DFT results

When the (10-10) surface of TaN [P63/mmc] (7.7 Å film) is calculated with AM05, the vacuum work function is 3.39 eV. Experiment gives TaN (phase not stated) a work function of 4.3 eV (film, approximate, gate metal). We ran DFT-LDA on a film, in (110) orientation, of CoSi2 (t ≈ 8 Å, outermost Si atoms replaced with Ti) and found that its vacuum work function is 4.67 eV. We ran DFT-LDA on a neutral W monovacancy (VW) in a sheet of WTe2 (36 atoms per supercell) and found that its vacuum work function is 4.65 eV. When the (001) B1 ScN surface (slab thickness = 20.3 Å) is calculated with DFT (PBE), the vacuum work function is 3.58 eV. We ran DFT (PBE) on the (11-20) rhombohedral Bi surface (slab thickness = 11.5 Å) and found that its vacuum work function is 4.23 eV. When Bi (R-3m) is measured, the work function is 4.23 eV (photoelectric). We ran PBE+D3(BJ) on a sheet of 1T-Nb2CS2 [P-3m1] (1 layer) and found that its vacuum work function is 5.57 eV. We ran DFT-LDA on the (100) RuCuAl4 surface [I422, #97] (slab thickness = 11.9 Å) and found that its vacuum work function is 4.19 eV. When the (100) PtPdGe2 surface [Pmn21, #31] (slab thickness = 5.5 Å) is calculated with DFT (PBEsol), the vacuum work function is 4.63 eV. When the (001) rock-salt HfN surface [Fm-3m, #225] (slab thickness = 11.3 Å) is calculated with revPBE, the vacuum work function is 1.86 eV. When HfN (Fm-3m) is measured, the work function is 3.7 eV. When the (010) WMo surface [Imma, #74] (slab thickness = 4.4 Å) is calculated with DFT (PBE), the vacuum work function is 4.65 eV. When the (10-10) ZrN surface [P63/mmc, #194] (slab thickness = 11.1 Å) is calculated with DFT (PBE), the vacuum work function is 3.41 eV. Experiment gives ZrN (Fm-3m) a work function of 3.9 eV. We ran r2SCAN meta-GGA on the (110) WMoGe2Si2 surface [P4mm, #99] (slab thickness = 7.0 Å) and found that its vacuum work function is 4.35 eV. When the (010) TiGeSi surface [Imm2, #44] (slab thickness = 8.7 Å) is calculated with vdW-DF-C09, the vacuum work function is 4.17 eV. We ran DFT (PBEsol) on the (11-20) Ge2SiC surface [P3m1, #156] (slab thickness = 5.3 Å) and found that its vacuum work function is 4.78 eV. When the (0001) surface of Cu2Al3 [P-3m1] (10.0 Å film) is calculated with DFT (PBEsol), the vacuum work function is 4.27 eV. We ran DFT-LDA on the (11-20) delafossite PdCoO2 surface (slab thickness = 8.4 Å) and found that its vacuum work function is 5.05 eV. When PdCoO2 (R-3m) is measured, the work function is 7.8 eV (single crystal, (0001) face, scanning tunnelling microscopy). We ran r2SCAN+rVV10 on the (100) surface of Ti2Mo2CN [I-4m2] (6.3 Å film) and found that its vacuum work function is 4.08 eV. We ran DFT (PBE) on the (100) CoPdSi2 surface [P21, #4] (slab thickness = 9.3 Å) and found that its vacuum work function is 4.60 eV. We ran DFT (PBE) on a film, in (100) orientation, of TiSi (t ≈ 7 Å, outermost Ti atoms replaced with Zr) and found that its vacuum work function is 3.56 eV. When the (10-10) NiAs-type TiS surface (slab thickness = 5.6 Å) is calculated with r2SCAN meta-GGA, the vacuum work function is 3.97 eV. We ran DFT (PBEsol) on Se substituting for I in a sheet of Sc2PCl2I (1 in 4) (remark: doubtful) and found that its vacuum work function is 4.94 eV. We ran AM05 on the (010) surface of TiPdSi2 [Pmc21] (9.5 Å film) and found that its vacuum work function is 4.50 eV. We ran rSCAN on Si replacing Sb (SiSb) (site 3 of 4) in a sheet of SnGeSb4Se8 (25% Si-doped) (remark: doubtful) and found that its vacuum work function is 5.37 eV. When the (100) surface of Pt2GeSi [Pmn21] (5.5 Å film) is calculated with DFT (PBE), the vacuum work function is 4.75 eV.